Formula	Symmetry	Method	Static permittivity	experiment
TlLuSi2O7	C2	r2SCAN meta-GGA	9.9	-
rubidium tribromide	#166	r²SCAN+rVV10	8.4	-
InPb2LiS4	#12	r²SCAN+rVV10	41.7	-
ordered Cs0.5Li0.5Cl	#129	r2SCAN meta-GGA	7.4	-
ZnCuLaP2	#156	r2SCAN meta-GGA	25.9	-
Ta2Tl4S11	#2	r²SCAN+rVV10	13.9	-
Cu3In7Sn2S16	Pmm2	r2SCAN meta-GGA	14.0	-
GaLiRb2F6	#166	r2SCAN meta-GGA	7.1	-
AuNa3S2	#167	r²SCAN+rVV10	7.1	-
GeSbSe2Br	#160	r²SCAN+rVV10	35.0	-
Zr3SiO8	I-42m	r2SCAN meta-GGA	21.1	-
NaSbSe2	R-3m	r2SCAN meta-GGA	120.6	-
Na3VO4	P-43m	r2SCAN meta-GGA	4.9	-
lanthanum tantalum oxynitride	#9	r2SCAN meta-GGA	96.9	LaTaON2 (alloy, C2/m): static permittivity = 200
Sr2ScSbO6	P21/c	r2SCAN meta-GGA	19.4	Sr2ScSbO6 (tetragonal): static permittivity = 12.5 (at 1 MHz)
lithium aluminum disulfide	#33	r²SCAN+rVV10	6.4	-
K3NaP2O6F2	P-3m1	HSE06 hybrid DFT	6.6	-
strontium dibromide	#29	r2SCAN meta-GGA	7.5	-
Rb3BAs2	#15	r²SCAN+rVV10	7.8	-
AlGaCaS4	#82	r2SCAN meta-GGA	9.6	-
ordered Cs0.2Li0.8Br0.2Cl0.8	#38	r2SCAN meta-GGA	5.3	-
Na2LiN3O9	#9	r2SCAN meta-GGA	6.6	-
CuMg2SbS4	R3m	r²SCAN+rVV10	37.1	-
LaTeCl	#62	r²SCAN+rVV10	16.4	-
AgGaBr4	I41/a	r²SCAN+rVV10	7.0	-
epsilon-oxovanadium(V) phosphate	#9	r2SCAN meta-GGA	12.2	-
AlLiSiS4	#82	r2SCAN meta-GGA	6.6	-
HfRbF5	#19	r2SCAN meta-GGA	7.3	-
monoclinic lithium metaborate	-	r2SCAN meta-GGA	5.1	-
cubic caesium silver bismuth bromide	-	r²SCAN+rVV10	11.4	-
Be2CaP2	#164	r²SCAN+rVV10	14.0	-
TlSbO3	#163	r²SCAN+rVV10	10.6	-